DFT results

DFT (r2SCAN) gives monoclinic SnHfGe2O8 [P2] a mixing energy relative to SnGe3O8 and SnHf3O8 in the P2 structure of 42.84 meV per atom.
DFT (PBEsol) predicts that orthorhombic Fe3WCo2Ni2 [Cmm2] has a net magnetic moment μ of 1.0 μ_B/atom.
PBE+D3(BJ) predicts that a free-standing 2D crystal of monoclinic ordered Hf0.5Ti0.5S0.5Se1.5 [Pm] (2 layers thick) has a work function Φ of 5.4 eV.
DFT (PBE) gives the (001) surface of fcc La (d_slab = 10.2 Å) (remark: doubtful: it includes the strain energy of another functional's geometry) a surface formation energy of 0.8 J/m².
DFT (PBE) predicts that a film, in (010) orientation, of CaF2 (t ≈ 8 Å, outermost F atoms replaced with H) has a height difference Δz between the highest and lowest atoms of 6.995 Å and a distance from a substituted site to the nearest host atom in the film of 2.115 Å.
DFT (PBEsol) predicts that the (11-20) surface of hexagonal ScGa3C3 [P-6m2] (d_slab = 3.4 Å) has a surface formation energy of 0.6 J/m².
DFT (PBEsol) gives a sheet of TaPtS3Se a unit-cell edge length a of 3.418 Å, a b-axis lattice constant of 5.875 Å, an avg. NN distance rNN of 2.418 Å, a height difference Δz between the highest and lowest atoms of 3.240 Å and a mean interatomic distance between selenium and its 3 nearest neighbouring atoms of 2.580 Å.
SCAN gives the (001) surface of rock-salt TlI (d_slab = 10.7 Å) an ionisation energy of 5.7 eV. In the lab, TlI (Cmcm) shows an ionisation energy of 5.6 eV (photoelectric emission).
DFT (PBEsol) predicts that rhombohedral AlGaO3 [R32] has a calculated largest Eg near the Fermi energy of 4.012 eV and a calculated energy separation between the highest filled and lowest empty states of 4.012 eV. Experimentally, AlGaO3 (alloy, R-3c) has a band gap of 6.45 eV (film, XPS energy-loss onset).
DFT (PBE) gives Ru2GaP [P21] a minimum atomic pair distance r_min of 2.311 Å.
DFT (PBE) gives Mg substituting for Ga (next to 3 As and 1 Sb) in Ga3AsSb2 [P3m1] (1 in 12) an electronic density of states near the Fermi level (within about 0.4 eV) of 0.146 states/eV per atom.
DFT (PBEsol) gives the (11-20) surface of CoCu [P-6m2] (8.6 Å film) a net magnetic moment μ of 0.8 μ_B/atom.
DFT (PBEsol) gives a neutral Te-on-Pt antisite in PtTe [R-3m] (under +1% of biaxial strain in the (0001) plane, 28-atom cell, Te-rich) (remark: doubtful) a defect formation energy of 0.2 eV.
hybrid DFT (HSE06) predicts that the (0001) surface of β-Ge3N4 [P63/m] (6.2 Å film) has a calculated bandgap of 2.3 eV.
DFT (PBE) predicts that the (100) surface of orthorhombic InGaAlAs3 [Imm2] (d_slab = 8.3 Å) has an avg. NN distance rNN of 2.508 Å, a distance between the top and bottom atomic planes of the slab of 6.863 Å and a minimum atomic pair distance r_min of 2.456 Å.
LAK predicts that chalcopyrite MgGeAs2 has a calculated bandgap of 1.3 eV.